revTPSS gives Pb2CGe (P3m1) (remark: doubtful: it includes the strain energy of another functional's geometry) an enthalpy of formation of 1.05 eV/atom.

DFT-PBEsol predicts that Cs2MoNaF6 (Fm-3m) ((111) in-plane biaxial strain of -2.4%) has a calculated VBM–CBM gap of 1.89 eV.

PET-OMAD-S (machine-learned potential) gives Au3Ga3Bi2 (Pmm2) a G_H of 11.46 GPa, a Hill-averaged Young's modulus of 32.58 GPa, a ν_H of 0.422, a longitudinal wave velocity of the polycrystalline aggregate of 2.793 km s⁻¹, a S-wave velocity of the polycrystalline material of 1.028 km s⁻¹ and a Debye temperature Θ_D from the average sound velocity of 121.6 K.

rev-vdW-DF2 predicts that W2Mo2S7Se (Pm) has a hole conductivity effective mass (directional harmonic mean) of 0.718 m0.

PBE+D3(BJ) predicts that Zr2Pt3S2Se8 (P-3m1) has an a of 3.718 Å, a c-axis length of 26.90 Å, a calculated density of 7.548 g/cm³ and a mean NN distance of 2.551 Å.

rev-vdW-DF2 gives Pt5S7Se3 (P3m1) an a of 3.638 Å, a c-axis length of 24.80 Å, a calculated density of 8.397 g/cm³, a mean NN distance of 2.442 Å, a shortest S nearest-neighbour distance of 2.416 Å and a maximum distance from S to its first-shell neighbors of 2.426 Å.

rSCAN predicts that an atomically thin sheet of ScSbSe2Te (+0.5% equibiaxial in-plane strain) has a calculated VBM–CBM gap of 1.35 eV.

PBE+U predicts that Tl2Mn3O7 (P-1) has an a of 7.738 Å, a b lattice parameter of 7.745 Å and a c-axis length of 7.750 Å.

DFT-PBEsol gives Fe2PtPd (Pmmm) a near-Fermi-level density of states (DOS, window half-width ≈ 0.2 eV) of 0.691 states/eV per atom, a spin polarization near the Fermi level of -49.48 % and a largest atomic spin magnetic moment of 2.969 Bohr magnetons.

r²SCAN+D4 gives Ga5P3As2 (R3m) a mean atomic volume of 21.0 A^3/atom.

DFT-r2SCAN gives Pb5Se2Te3 (C2/m) (remark: doubtful) a hole conductivity effective mass (directional harmonic mean) of 0.114 m0.

DFT (LDA) predicts that PbSnSSe (Amm2) (under uniaxial strain of +1.6% in the [100] direction) has a hole conductivity effective mass (directional harmonic mean) of 0.134 m0.

GFN1-xTB (tight binding) predicts that Ti2Pt3Se10 (P-3m1) (+1.2% biaxial strain in the (0001) plane) has a mean atomic volume of 19.0 A^3/atom.

DFT (LDA) gives Al3BP2As2 (Pmm2) (remark: doubtful: it includes the strain energy of another functional's geometry) an enthalpy of formation of -0.28 eV/atom.

WC gives Rb3Bi (Fm-3m) (P = 2 GPa) a hole conductivity effective mass (directional harmonic mean) of 0.690 m0.

DFT-PBE gives AgSn3 (P-6m2) a compression modulus of 51 GPa.

PET-MAD-S 1.6 (machine-learned potential) gives GeSi3O8 (P2/m) (+1% uniaxial strain along [100]) an energy relative to the unstrained structure of 0.743 meV per atom and an applied uniaxial stress (σ > 0 for tension) of 2.904 GPa.

DFT (LDA) predicts that TaNbMo2 (C2/m) has a near-Fermi-level density of states (DOS, window half-width ≈ 0.2 eV) of 0.647 states/eV per atom and an avg. Fermi velocity v_F of 6.759 10⁵ m/s.

DFT-PBEsol gives Ge11Si (Cm) ((010) in-plane biaxial strain of +0.5%) a mean atomic volume of 22.9 A^3/atom.

MACE-MPA-0 (machine-learned potential) gives CaF2-type PtGa2 (using the PtAl2 cell parameters) a G_H of 16.06 GPa, a Hill-averaged Young's modulus of 45.99 GPa, a C11 of 125.7 GPa, a C12 of 105.8 GPa and a C44 of 22.18 GPa.

DFT-PBEsol predicts that NiFe (C2/m) ((001) in-plane biaxial strain of -1.5%) has a net magnetic moment μ of 1.56 Bohr magnetons per atom. Experimentally, unstrained NiFe (alloy, Fm-3m) has a saturation moment per atom of 1.64 μB (magnetic induction).

PET-OMat-S+D3(BJ) (machine-learned potential) predicts that In2S3 (indium sulfide) (R-3m) ((0001) in-plane biaxial strain of +1.5%) has a wavenumber of the lowest-lying optical phonon at the Brillouin zone centre (negative if imaginary) of -95.45 1/cm.

DFT-PBE predicts that Ti3Co2Ni2Si5 (Pmm2) ((001) in-plane biaxial strain of +2%) has a calculated VBM–CBM gap of 0.00 eV.

DFT-r2SCAN gives InAl5N5P (P3m1) (remark: doubtful: it includes the strain energy of another functional's geometry) an enthalpy of formation of -1.17 eV/atom.